Within r2SCAN+rVV10, CdAlSbTe (Cc) is found to have an atomic volume of 32 Å³ per atom.

Mg6PdPt (P4/mmm) was studied in r2SCAN, where its atomic volume equals 18 Å³ per atom.

Within r2SCAN+rVV10, CsHgIBr2 (#25) is found to have an atomic volume of 37 Å³ per atom.

RbWOCl5 (P1) was studied in r2SCAN+rVV10, where its atomic volume equals 25 Å³ per atom.

Within r2SCAN, KBaSiP2 (Fmmm) is found to have an atomic volume of 31 Å³ per atom.

Re2Al (#139) was studied in r2SCAN, where its atomic volume equals 14 Å³ per atom.

LiAuF2 (#166) was studied in r2SCAN, where its atomic volume equals 12 Å³ per atom.

VCO4 (#35) was studied in r2SCAN+D4, where its atomic volume equals 13 Å³ per atom.

LiGa3Sb2Se2 (P-4m2) was studied in r2SCAN, where its atomic volume equals 26 Å³ per atom.

Measurements on CsCuO (Cmcm) find a volume of 25.60 Å³/atom (diffraction). CsCuO (#63) was studied in r2SCAN+rVV10, where its atomic volume equals 25 Å³ per atom.

Within r2SCAN, HoCO2N (#9) is found to have an atomic volume of 11 Å³ per atom.

Within r2SCAN+rVV10, SnB4O7 (P21212) is found to have an atomic volume of 10 Å³ per atom.